DFT results

When W₂MoS₄Te₂ (Cm, #8) (+2% strain along [010], no Poisson relaxation) is calculated with HSE06+D3(BJ), the calculated smallest direct gap is 1.825 eV.
When C₄H₁₂Br₆O₄Ta₂ (P1̄, #2) is calculated with vdW-DF-C09, the calculated smallest direct gap is 2.479 eV.
When Sr2Y2O4IBr (P4mm) is calculated with r2SCAN, the calculated smallest direct gap is 3.052 eV.
When SrNa2SiTe4 (I222) is calculated with HSE06, the calculated smallest direct gap is 1.869 eV and the hole mass (harmonic mean over directions) is 0.681 m_e.
When GeSi₃ (P4̄m2, #115) is calculated with r2SCAN+SOC, the calculated smallest direct gap is 0.816 eV.
When Si2H4O2SSe (Pc) (on the lattice of Ge2H4O2SSe) is calculated with r2SCAN+rVV10, the calculated smallest direct gap is 3.533 eV.
We ran PBE0 on Sr₂Ca₂SiGe (Imma, #74) (+3% isotropic strain within the (001) plane) and found that its calculated smallest direct gap is 1.843 eV.
When CsMgAlP2 (C2/m) is calculated with HSEsol, the calculated smallest direct gap is 2.295 eV.
When Sr₂AuAsO₆ (C2/m, #12) (+0.75% isotropic strain within the (010) plane) is calculated with HSE06, the calculated smallest direct gap is 3.249 eV, the hole mass (harmonic mean over directions) is 3.092 m_e, the energy relative to the unstrained cell is 0.880 meV/atom and the mean in-plane stress, positive in tension is 1.665 GPa.
When 2H-ScCuO₂ (P6₃/mmc, #194) (+1.5% uniaxial deformation along [0001]) is calculated with GLLB-SC, the calculated smallest direct gap is 4.544 eV. In experiments on unstrained ScCuO2 (3-layer polytype, R-3m), the optical gap is 3.88 eV (powder, UV-vis absorption spectra).
When TiSn₂S₄Se₂ (Cm, #8) is calculated with HSE06+D3, the calculated smallest direct gap is 1.494 eV.
We ran PBE0 on Ga₂Al₄Sb₃As₃ (Cm, #8) and found that its calculated smallest direct gap is 1.451 eV.
We ran GLLB-SC on C₂H₆N₁₀O₂ (P1̄, #2) (external pressure of 4.5 GPa) and found that its calculated smallest direct gap is 4.785 eV.
We ran HSE06 on FrCs₂Ag₃Sb₂ (R3̄m, #166) and found that its calculated smallest direct gap is 1.906 eV.
We ran rSCAN on Ag₅NO₄Se (P4/nmm, #129) and found that its calculated smallest direct gap is 0.704 eV.
We ran HSE06 on CdGeGa₂O₅ (P3m1, #156) and found that its calculated smallest direct gap is 2.417 eV.
When Ga2SiSe (I-42d) (+1.5% shear strain between [100] and [001]) is calculated with LDA, the calculated smallest direct gap is 0.779 eV.
We ran WC on MgZnHfO₄ (Cm, #8) and found that its calculated smallest direct gap is 3.244 eV.
When KrF₃ (P2₁/c, #14) is calculated with MN15, the calculated smallest direct gap is 6.719 eV.
We ran HSE06+D3(BJ) on CuGaTe₂ (copper gallium telluride) (Pm, #6) (-1.6% isotropic strain within the (001) plane) (remark: doubtful) and found that its calculated smallest direct gap is 0.975 eV. In the lab, unstrained CuGaTe2 (I-42d) shows a band gap of 1.2 eV.
When ZnCdSe₄ (P2₁/c, #14) ([001]–[010] shear strain: +2.25%) is calculated with HSE06, the calculated smallest direct gap is 1.838 eV, the energy relative to the unstrained cell is 1.114 meV/atom and the shear stress is 0.697 GPa.
We ran HSE06+D3(BJ) on C₅H₁₀CdN₄O₄S₂ (P2₁2₁2₁, #19) and found that its calculated smallest direct gap is 5.281 eV.
We ran LDA on CuLaOTe (P4/nmm, #129) and found that its calculated smallest direct gap is 1.129 eV. As measured, it has a band gap of 2.3 eV (ZrCuSiAs type).
When Ag₂ZnSiSe₂Te₂ (C2, #5) (-1% uniaxial deformation along [100]) is calculated with MS0, the calculated smallest direct gap is 0.656 eV.